Simulation summary

SnSiCrO6 in R3 by rev-vdW-DF2 => ρ 5.121 g/cc, average nearest-neighbor distance 1.841 Å, length of lattice vector a 5.013 Å, c lattice constant 13.17 Å, mean Cr-site bond distance (CN = 6) 1.937 Å
B2 cobalt aluminide in Pm$\bar{3}$m, No. 221, +2% biaxial strain in the (001) plane, other dimensions held by EAM (force field) => lowest optical phonon frequency at Γ (imaginary shown as negative) 262.9 1/cm
NaP2BiSe6 in P21 by GLLB-SC (remark: doubtful: the k-points may have missed a band edge, or a crossing of bands) => calculated band-gap energy 3.00 eV
cristobalite-type boron arsenate in I$\bar{4}$, No. 82, +0.75% biaxial strain in the (110) plane by PET-OMat-S (machine-learned potential) => volume per atom 12.2 A^3/atom [experimental value: unstrained BAsO4 (I-4): volume 11.26 Å³/atom (diffraction)]
CdZnSeTe in R3m by PET-OMAD-S (machine-learned potential) => ΔH$_{f}$ -0.31 eV per atom
VWO$_{5}$ in Pmn2$_{1}$, No. 31, spins alternating (001) planes by GGA-PBE => volume per atom 13.2 A^3/atom
In$_{5}$GaS$_{6}$, 2D form by HSE06@PBE (remark: doubtful) => conduction band minimum below the vacuum level 4.12 eV
Pb$_{2}$TiZrO$_{6}$ in Pmm2, No. 25 by GGA-PBE (remark: doubtful) => harmonic average of the effective mass of holes over crystal directions 0.580 m_0
ZrSnS$_{2}$Se$_{2}$ in P3m1, No. 156, -2% uniaxial strain along [1-100] by PBE+D3(BJ) => strain energy 3.397 meV atom⁻¹, uniaxial stress (+ tensile, − compressive) -2.281 GPa
Co$_{3}$Cu$_{2}$ in C2/m, No. 12, +0.8% biaxial strain in the (100) plane by AM05 => volume per atom 10.7 A^3/atom
HfPtS$_{4}$ in P2/m, No. 10, -3.6% biaxial strain in the (100) plane by revPBE => calculated direct band gap 0.795 eV
magnesium titanate in C2/m, No. 12, +3% biaxial strain in the (001) plane, other dimensions held by MACE-MPA-0+D3(BJ) (machine-learned potential) => strain energy 20.52 meV atom⁻¹, mean in-plane stress (negative in compression) 9.489 GPa
Ag3AsO3 in R3c, +2% biaxial strain in the (0001) plane by PBE0@PBE => calculated band-gap energy 3.83 eV
La$_{4}$CuVO$_{8}$ in Cmmm, No. 65 by PBE+U => length of lattice vector a 5.543 Å, lattice parameter b 12.72 Å, c lattice constant 5.608 Å
Ba3ZrTi2O9 in P4mm, +1.5% biaxial strain in the (001) plane by PET-OMAD-S (machine-learned potential) => volume per atom 13.5 A^3/atom
Cd$_{3}$Sn$_{3}$SSe$_{5}$ in P3m1, No. 156 by LAK (remark: doubtful: it includes the strain energy of another functional's geometry) => ΔH$_{f}$ -0.51 eV per atom